Computed values

With r2SCAN, we obtain for TiPd2Cd [P4/mmm] a calculated bandgap energy of 0.0 eV. Calculations on PtO2 [P63mc] (+1% biaxial strain in the (0001) plane) with r2SCAN+D3(BJ) yield a calculated bandgap energy of 1.5 eV. When PtO2 (P-3m1) is measured, the band gap is 1.8 eV (nanostructure, quoted from Jin et al.). With N12-SX, we obtain for LaCuAl5 [P4/mmm] a calculated bandgap energy of 0.0 eV. Calculations on orthorhombic PtW [Pmma, no. 51] (keeping the TaPt lattice) with PBEsol yield a calculated bandgap energy of 0.0 eV. Calculations on tetragonal Ga5In2N7 [I-4m2, no. 119] with HSE03+SOC yield a calculated bandgap energy of 1.7 eV. Calculations on cubic FeVSb [F-43m, no. 216] (uniaxially strained by +1% along [001]) with PBEsol0 yield a calculated bandgap energy of 2.0 eV. Calculations on orthorhombic Zn3Sr2Ge [Pmm2, no. 25] with r2SCAN+D3(BJ) yield a calculated bandgap energy of 0.0 eV. With HISS, we obtain for tetragonal MgCu2I4 [I-42m, no. 121] a calculated bandgap energy of 3.9 eV. With PBEsol+DMFT, we obtain for monoclinic BiNi2PTe2 [Pm, no. 6] a calculated bandgap energy of 0.0 eV. Calculations on tetragonal B2NAs [P-4m2, no. 115] (2.5 GPa) with TASK yield a calculated bandgap energy of 0.2 eV. With HISS, we obtain for cubic CoFeTaSi [F-43m, no. 216] a calculated bandgap energy of 0.0 eV. With MGGAC, we obtain for GaAl5PAs5 [P3m1] (+2.4% biaxial strain in the (0001) plane, other dimensions held) a calculated bandgap energy of 2.2 eV. With PBEsol, we obtain for orthorhombic PtPd2MnO6 [Cmmm, no. 65] ((001)-plane biaxial strain: +0.75%) a calculated bandgap energy of 0.0 eV. With GW (G0W0@r2SCAN), we obtain for monoclinic SnZrSSe3 [Cm, no. 8] a calculated bandgap energy of 1.4 eV. Calculations on rhombohedral CoNiSe2 [R-3m, no. 166] with MS-PBEl yield a calculated bandgap energy of 0.0 eV. Calculations on Pb3Sn2Se2Te3 [R3m] with HSE06 yield a calculated bandgap energy of 0.5 eV. Calculations on rhombohedral RhRbSe2 [R-3m, no. 166] with r2SCAN-L yield a calculated bandgap energy of 0.9 eV. With WC, we obtain for cubic AlPdZrLi [F-43m, no. 216] a calculated bandgap energy of 0.9 eV. With B1WC, we obtain for hexagonal lanthanum fluorosulfide [P6_3/mmc, no. 194] a calculated bandgap energy of 2.9 eV. As measured, LaSF (P4/nmm) has a band gap of 2.71 eV (powder, diffuse reflectance). Calculations on rhombohedral SnTiZn2O6 [R3, no. 146] (keeping the Zn2TiGeO6 lattice) with PBEsol yield a calculated bandgap energy of 2.9 eV. With LDA, we obtain for cubic CdNa2F6 [Fm-3m, no. 225] (remark: doubtful: a missing or small moment may come from starting with too little spin, or none) a calculated bandgap energy of 0.0 eV. Calculations on MgNiP [P-6m2] with LDA yield a calculated bandgap energy of 0.0 eV. Calculations on monoclinic ZnCu2SiS2Te2 [C2, no. 5] ((001)-plane biaxial strain: -0.75%) with DD-r2SCANH yield a calculated bandgap energy of 1.8 eV. With LDA, we obtain for trigonal SnLi2STe2 [P3m1, no. 156] a calculated bandgap energy of 0.0 eV. Calculations on Ni4CuAgAl2 [Cmmm] with HSE06 yield a calculated bandgap energy of 0.0 eV. Calculations on orthorhombic ordered K0.5Li0.5CuBr2 [I222, no. 23] (uniaxially strained by -0.5% along [010]) with HSE06 yield a calculated bandgap energy of 3.4 eV. With HSE06, we obtain for rhombohedral TlLi2PBr6 [R-3, no. 148] a calculated bandgap energy of 2.7 eV. With SCAN0, we obtain for AlNbO4 [P2/c] (-2% biaxial strain in the (100) plane) a calculated bandgap energy of 6.0 eV. With r2SCAN, we obtain for LiNbO3-type zinc metastannate [R3c, no. 161] a calculated bandgap energy of 2.0 eV. As measured, it has a band gap of 3.4 eV. With LDA, we obtain for tetragonal V2ScYO8 [I-4, no. 82] a calculated bandgap energy of 2.5 eV. With HSE06, we obtain for orthorhombic B4P3Sb [Amm2, no. 38] a calculated bandgap energy of 1.0 eV. With HSE06, we obtain for kotulskite (PdTe) [P63/mmc] (+2.4% uniaxial strain along [1-100]) a calculated bandgap energy of 0.0 eV. Experiment gives unstrained PdTe (P63/mmc) a band gap of 0 eV (a metal, no gap).